DFT results

PET-OMAD-S (machine-learned potential) predicts that In₂BP₂As (I4̄m2, No. 119) (remark: without LO-TO splitting) has a highest zone-center phonon of 585 cm⁻¹.

PBE gives Be (P63/mmc) (remark: without LO-TO splitting) a highest zone-center phonon of 691 cm⁻¹.

PET-OMAD-S (machine-learned potential) predicts that SrWS₄ (I4₁/a, No. 88) (remark: without LO-TO splitting) has a highest zone-center phonon of 472 cm⁻¹.

PET-OMAD-S (machine-learned potential) predicts that alpha-AlH₃ (remark: without LO-TO splitting) has a highest zone-center phonon of 1934 cm⁻¹.

PBEsol predicts that rock-salt HfC (Fm-3m) (remark: without LO-TO splitting) has a highest zone-center phonon of 450 cm⁻¹.

LDA gives galena (PbS) (Fm-3m) (remark: without LO-TO splitting) a highest zone-center phonon of 98 cm⁻¹. In experiments on PbS (Fm-3m), the highest zone-centre phonon is 65 cm⁻¹ (at 300 K).

PET-MAD-S 1.6 (machine-learned potential) gives TiWAl₂ (P4/mmm, No. 123) (fixed TiCuAl₂ cell) (remark: without LO-TO splitting) a highest zone-center phonon of 409 cm⁻¹.

LDA gives MoRu₂Al (Fm3̄m, No. 225) (remark: without LO-TO splitting) a highest zone-center phonon of 322 cm⁻¹.

PW91 gives half-Heusler TiNiSn (remark: without LO-TO splitting) a highest zone-center phonon of 243 cm⁻¹. In experiments on TiNiSn (F-43m), the highest zone-centre phonon is 255 cm⁻¹ (Raman spectroscopy).

PET-OMAD-S (machine-learned potential) gives Co₄GeSi₃ (R3, No. 146) (remark: without LO-TO splitting) a highest zone-center phonon of 421 cm⁻¹.

PET-OMat-S (machine-learned potential) gives layered LiRhO₂ (R3̄m, No. 166) (uniaxial strain ε = +1.6% along [112̄0]) (remark: without LO-TO splitting) a highest zone-center phonon of 493 cm⁻¹.

PBEsol+D3 gives hexagonal Li₃P (P6₃/mmc, No. 194) (-2% (0001) biaxial strain) (remark: without LO-TO splitting) a highest zone-center phonon of 540 cm⁻¹.

PBEsol predicts that rosiaite-type PbSb₂O₆ (P = 3 GPa) (remark: without LO-TO splitting) has a highest zone-center phonon of 653 cm⁻¹.

PET-OMAD-S (machine-learned potential) predicts that ScInAlN3 (P3m1) (remark: without LO-TO splitting) has a highest zone-center phonon of 665 cm⁻¹.

PBE predicts that rock-salt CaO (Fm3̄m, No. 225) (remark: without LO-TO splitting) has a highest zone-center phonon of 257 cm⁻¹. As measured, CaO (Fm-3m) has a highest zone-centre phonon of 311 cm⁻¹.

PET-OMAD-S (machine-learned potential) gives chalcopyrite LiGaTe₂ (P = 0.5 GPa) (remark: without LO-TO splitting) a highest zone-center phonon of 342 cm⁻¹. Measurements on LiGaTe2 (I-42d) at ambient pressure find a highest zone-centre phonon of 340 cm⁻¹ (Raman and infrared spectra).